With r2SCAN+U, we obtain for chromium(III) vanadate (Cc) a theoretical direct gap E$_{g}$^dir of 1.10 eV. With HSE06, we obtain for Cs$_{5}$InPb$_{8}$ (R$\bar{3}$m) a theoretical direct gap E$_{g}$^dir of 0.74 eV and a theoretical band-gap energy (incl. SOC) of 0.75 eV. Calculations on Cd4AsI5 (P3m1) with HSE06 yield a theoretical direct gap E$_{g}$^dir of 0.30 eV and a theoretical band-gap energy (incl. SOC) of 0.20 eV. With HSE06, we obtain for SnWMo$_{2}$O$_{8}$ (P$\bar{1}$) a theoretical direct gap E$_{g}$^dir of 0.64 eV. Calculations on HfV$_{2}$O$_{6}$ (C2/m) with r2SCAN+U yield a theoretical direct gap E$_{g}$^dir of 1.46 eV and a theoretical band-gap energy (incl. SOC) of 1.41 eV. Calculations on NaZn$_{2}$(HPO$_{4}$)(PO$_{4}$) (P$\bar{1}$) with HSE06 yield a theoretical direct gap E$_{g}$^dir of 6.23 eV. Calculations on PbHfO3 (R3c) with HSE06 yield a theoretical direct gap E$_{g}$^dir of 4.08 eV and a theoretical band-gap energy (incl. SOC) of 3.78 eV. In experiments on PbHfO3 (perovskite, Pbam), the band gap is 3.4 eV (optical measurement). Calculations on thallium indium sulfide-II (R$\bar{3}$m) with HSE06 yield a theoretical direct gap E$_{g}$^dir of 1.90 eV. In experiments on TlInS2 (monoclinic layered, C2/c), the smallest direct gap is 2.28 eV (300 K, optical measurements). Calculations on ordered Sn$_{0.1}$Ge$_{0.5}$Si$_{0.4}$ (I$\bar{4}$) with HSE06 yield a theoretical direct gap E$_{g}$^dir of 1.77 eV, a mass per unit volume of 4.36 g/cm3 and a formation energy ΔE$_{cp}$ relative to the most competing phases of 36 meV atom⁻¹. With HSE06, we obtain for NbSiO4 (I41/amd) a theoretical direct gap E$_{g}$^dir of 2.58 eV, a theoretical band-gap energy (incl. SOC) of 2.21 eV, a mass per unit volume of 4.83 g/cm3 and a formation energy ΔE$_{cp}$ relative to the most competing phases of 101 meV atom⁻¹. With HSE06, we obtain for ordered In$_{0.5}$Al$_{0.5}$As (Pna2$_{1}$) a theoretical direct gap E$_{g}$^dir of 1.60 eV, a mass per unit volume of 4.75 g/cm3 and a formation energy ΔE$_{cp}$ relative to the most competing phases of 7 meV atom⁻¹. Calculations on potassium tantalum oxide (Pm$\bar{3}$m) with HSE06 yield a theoretical direct gap E$_{g}$^dir of 4.24 eV, a mass per unit volume of 7.03 g/cm3 and a formation energy ΔE$_{cp}$ relative to the most competing phases of -65 meV atom⁻¹. Experimentally, it has a smallest direct gap of 4.15 eV (295 K, spectroscopic ellipsometry) and a density of 7.022 g/cm³ (cubic perovskite, calculated from crystal structure). With r2SCAN+U, we obtain for TiW$_{3}$O$_{8}$ (Pm) a theoretical direct gap E$_{g}$^dir of 1.42 eV and a theoretical band-gap energy (incl. SOC) of 1.32 eV. With HSE06, we obtain for Cs$_{4}$Rb$_{2}$Ti$_{2}$O$_{7}$ (P2$_{1}$/c) a theoretical direct gap E$_{g}$^dir of 4.91 eV and a theoretical band-gap energy (incl. SOC) of 4.91 eV. Calculations on LiTiNbO$_{5}$ (Cmc2$_{1}$) with HSE06 yield a theoretical direct gap E$_{g}$^dir of 4.42 eV. Calculations on BaAgCrTeO$_{6}$ (R3) with r2SCAN yield a theoretical direct gap E$_{g}$^dir of 0.64 eV. With r2SCANh, we obtain for GeNb$_{2}$O$_{5}$S (Cc) a theoretical direct gap E$_{g}$^dir of 1.86 eV, a theoretical band-gap energy (incl. SOC) of 1.73 eV, a mass per unit volume of 4.79 g/cm3 and a formation energy ΔE$_{cp}$ relative to the most competing phases of 114 meV atom⁻¹. With HSE06, we obtain for Ca$_{2}$HfSnO$_{6}$ (R3) a theoretical direct gap E$_{g}$^dir of 5.41 eV. Calculations on zirconium(II) iodide (P6$_{3}$/mmc) with HSE06+D3 yield a theoretical direct gap E$_{g}$^dir of 1.65 eV, a mass per unit volume of 6.68 g/cm3 and a formation energy ΔE$_{cp}$ relative to the most competing phases of 8 meV atom⁻¹. In the lab, ZrI2 (α (β-MoTe2 type), P21/m) shows a band gap of 0.1 eV (approximate, electrical). With HSE06, we obtain for Mg$_{7}$Sn$_{2}$Sb$_{2}$ (R$\bar{3}$m) a theoretical direct gap E$_{g}$^dir of 1.27 eV. With HSE06, we obtain for BaPbSe$_{2}$ (I4$_{1}$/amd) a theoretical direct gap E$_{g}$^dir of 2.24 eV and a theoretical band-gap energy (incl. SOC) of 1.52 eV. With HSE06, we obtain for La$_{3}$BiThO$_{4}$Te (P4/nmm) a theoretical direct gap E$_{g}$^dir of 0.88 eV, a mass per unit volume of 7.88 g/cm3 and a formation energy ΔE$_{cp}$ relative to the most competing phases of 61 meV atom⁻¹. With HSE06, we obtain for tetragonal Li2ZnGeS4 (I-4) a theoretical direct gap E$_{g}$^dir of 4.00 eV and a theoretical band-gap energy (incl. SOC) of 3.89 eV. As measured, Li2ZnGeS4 (α, orthorhombic) has a band gap of 4.07 eV. As measured, Li2ZnGeS4 (β, monoclinic, Pc) has a band gap of 3.49 eV. Calculations on PbSn$_{2}$GeTe$_{4}$ (Cm) with HSE06 yield a theoretical direct gap E$_{g}$^dir of 0.51 eV. With HSE06, we obtain for CdGe$_{4}$Si$_{4}$S (R3m) a theoretical direct gap E$_{g}$^dir of 1.29 eV. With HSE06, we obtain for γ-silver monoiodide a theoretical direct gap E$_{g}$^dir of 2.50 eV. As measured, it has a band gap of 2.8 eV (zincblende). With B3LYP, we obtain for SnBrF (Pnma) a theoretical direct gap E$_{g}$^dir of 5.21 eV, a mass per unit volume of 2.13 g/cm3 and a formation energy ΔE$_{cp}$ relative to the most competing phases of -13 meV atom⁻¹. Calculations on Pt$_{2}$IrTeSe$_{5}$ (P2/m) with HSE06 yield a theoretical direct gap E$_{g}$^dir of 0.68 eV. Calculations on InSbSiO$_{6}$ (P312) with HSE06 yield a theoretical direct gap E$_{g}$^dir of 4.46 eV, a theoretical band-gap energy (incl. SOC) of 4.28 eV, a mass per unit volume of 6.19 g/cm3 and a formation energy ΔE$_{cp}$ relative to the most competing phases of 85 meV atom⁻¹. With HSE06, we obtain for calcite-type gallium orthoborate (R$\bar{3}$c) a theoretical direct gap E$_{g}$^dir of 6.24 eV, a theoretical band-gap energy (incl. SOC) of 6.24 eV, a mass per unit volume of 4.98 g/cm3 and a formation energy ΔE$_{cp}$ relative to the most competing phases of -8 meV atom⁻¹. Calculations on CsHgGaTe$_{3}$ (C2/c) with HSE06 yield a theoretical direct gap E$_{g}$^dir of 1.70 eV. With HSE06, we obtain for Tl$_{2}$PtI$_{6}$ (P2$_{1}$/c) a theoretical direct gap E$_{g}$^dir of 1.42 eV.